compound	space group	system	theory	remark	result	expt.
HfIr intermetallic	No. 123	-	PBEsol+SOC	-	min. optical phonon freq. at Γ (imag. as negative) 128.2 cm-1	-
strontium lead niobium oxide SrPbNb₂O₈	No. 12	-	HSE06	-	computed minimum direct band gap 4.513 eV	-
copper indium telluride CuInTe₂	No. 122	-	SCAN0	-	computed energy band gap 1.64 eV	band gap = 0.96 eV
CuGeF₆	No. 2	-1% biaxial strain in the (001) plane	PBEsol	without LO-TO splitting	top zone-centre optical mode 639 cm-1	-
Lu₂MgSiO₆	No. 148	-	WC	-	effective mass of electrons 0.39 m0	-
ZnCdSSe	No. 25	-1.2% biaxial strain in the (001) plane	r2SCAN	-	computed minimum direct band gap 1.438 eV	Cd0.5Zn0.5S0.5Se0.5 (wurtzite, P63mc): band gap = 2.45 eV (film, 300 K, optical transmission)
manganese rhenium gallium silicide MnRe₃Ga₄Si₄	No. 107	+1.5% uniaxial strain along [110]	PBEsol	-	atomic volume 13.3 Å³/atom	-
Zr₂Cu₂GaAl intermetallic	No. 187	-	r2SCAN	-	formation energy -0.45 eV per atom	-
CaNi₂AgZn₂ intermetallic	No. 164	-	LDA	-	electronic density of states near the Fermi level (within about 0.2 eV) 0.502 states/eV per atom	-
ScHfZr2N	P4/mmm	-	r2SCAN	-	electronic density of states near the Fermi level (within about 0.2 eV) 0.882 states/eV per atom; Drude plasma energy ħω_p averaged over directions 3.243 eV; intraband plasma frequency ω_p (E ∥ ab) 3.391 eV; ħω_p,c 2.924 eV; direction-averaged ρλ 14.51 10⁻¹⁶ Ω m²; resistivity–mean free path product in the basal plane 13.06 10⁻¹⁶ Ω m²	-
SrAuZn₂Ga intermetallic	No. 44	-	LDA	-	formation energy -0.41 eV per atom	-
Sn₂GePb₅	No. 35	-	HSE06	-	electronic density of states near the Fermi level (within about 0.2 eV) 0.162 states/eV per atom	-
iridium palladium nickel germanide IrPdNi₂Ge₂	No. 99	-	HSE03	-	atomic volume 13.2 Å³/atom	-
hafnium scandium gallium antimonide HfSc₃Ga₄Sb₄	No. 107	-	HSE06	-	atomic volume 22.0 Å³/atom	-
AlGa₃NAs₃	No. 6	+1% biaxial strain in the (001) plane	LDA	-	atomic volume 19.0 Å³/atom	-
Ga₂PSb	No. 8	on the lattice of Ga2AsSb	HSE06	-	computed energy band gap 0.70 eV	-